Calculated properties

When PbHfO4 in Cmmm, #65 is calculated with DFT-HSE06, the theoretical band gap Eg is 2.5 eV.
We ran DFT-HSE06 on HgGaO2 in C2/m, #12 and found that its theoretical band gap Eg is 0.2 eV.
We ran DFT-r2SCAN on Ba3Y2Zr2Si16N28 in Cmm2 and found that its theoretical band gap Eg is 3.2 eV.
When VBO4 in I41/amd is calculated with DD-r2SCANH, the theoretical band gap Eg is 2.1 eV.
We ran r2SCAN+rVV10 on Ag2HgSiTe4 in I-4 and found that its theoretical band gap Eg is 0.7 eV.
When (XeF2)(TeF6) in R-3 is calculated with DD-r2SCANH with spin-orbit coupling, the theoretical band gap Eg is 8.0 eV.
When SrCa3Zr4O12 in R3, #146 is calculated with DFT-HSE06, the theoretical band gap Eg is 5.9 eV.
When Bi2Zr5O13 in P-1 is calculated with DFT-HSE06, the theoretical band gap Eg is 4.4 eV.
When Lu7YInAl7O24 in P-1, #2 is calculated with PBE0, the theoretical band gap Eg is 6.6 eV.
When Cs3RbPtTe in Pmc2_1, #26 is calculated with DFT-HSE06, the theoretical band gap Eg is 2.4 eV.
We ran DFT-PBEsol on RhZnAl in I4mm, #107 and found that its theoretical band gap Eg is 0.0 eV.
We ran DFT-HSE06 on Li5AlSiSe2 in P-3m1, #164 and found that its theoretical band gap Eg is 0.4 eV.
We ran DFT-r2SCAN on Ra2CeO4 in I4/mmm, #139 and found that its theoretical band gap Eg is 2.6 eV.
We ran DFT-HSE06 on SnVO3(PO4) in P-1 and found that its theoretical band gap Eg is 4.9 eV.
We ran r2SCAN+rVV10 on NaLaCO4 in Pnma, #62 and found that its theoretical band gap Eg is 4.7 eV.
We ran DFT-HSE06 on YCuTe2 in P-3m1, #164 and found that its theoretical band gap Eg is 1.6 eV. When YCuTe2 (low-temperature trigonal, P-3m1) is measured, the band gap is 0.6 eV (ceramic).
When Ba8S7 in Fm-3m, #225 is calculated with DFT-HSE06, the theoretical band gap Eg is 0.0 eV.
We ran DFT-HSE06 on MgBeAl2Si2N6 in P2_1, #4 and found that its theoretical band gap Eg is 6.2 eV.
We ran DFT-HSE06 on Be7O6S in P63 and found that its theoretical band gap Eg is 7.8 eV.
When Ag16RhB15O32 in P1 is calculated with r2SCANh, the theoretical band gap Eg is 1.5 eV.
When V3Ni10Si in C2/m, #12 is calculated with r2SCANh, the theoretical band gap Eg is 0.0 eV.
We ran DFT-r2SCAN on YZrPd2 in Amm2, #38 and found that its theoretical band gap Eg is 0.0 eV.
We ran DFT-HSE06 on Na2Al2Si2Te2Se5S in P-1, #2 and found that its theoretical band gap Eg is 2.3 eV.
We ran PBE0 on Y3ScO6 in R-3 and found that its theoretical band gap Eg is 7.0 eV.
When Li4Mg24Zn8Hf3O40 in P1, #1 is calculated with DFT-HSE06, the theoretical band gap Eg is 5.4 eV.
When HfSn2O4 in P4_2/mbc, #135 is calculated with DFT-HSE06, the theoretical band gap Eg is 2.7 eV.
We ran DD-r2SCANH with spin-orbit coupling on InAl3P4 in P-43m and found that its theoretical band gap Eg is 2.6 eV.
When CuTaSe2 in P63mc is calculated with DFT-HSE06, the theoretical band gap Eg is 0.3 eV.
When Ti9Si12Se2S in Imm2, #44 is calculated with DFT-r2SCAN, the theoretical band gap Eg is 0.0 eV.
When TeO3 in P21/m is calculated with DFT-HSE06, the theoretical band gap Eg is 2.8 eV. In the lab, TeO3 (VF3-type rhombohedral (phase I, beta-TeO3), R-3c) shows a band gap of 3.25 eV (powder).
We ran r2SCAN+rVV10 on TlAgZnGeS4 in I-4 and found that its theoretical band gap Eg is 1.5 eV.
When Cs4NaSnWO3F9 in P3m1 is calculated with DFT-r2SCAN, the theoretical band gap Eg is 3.4 eV.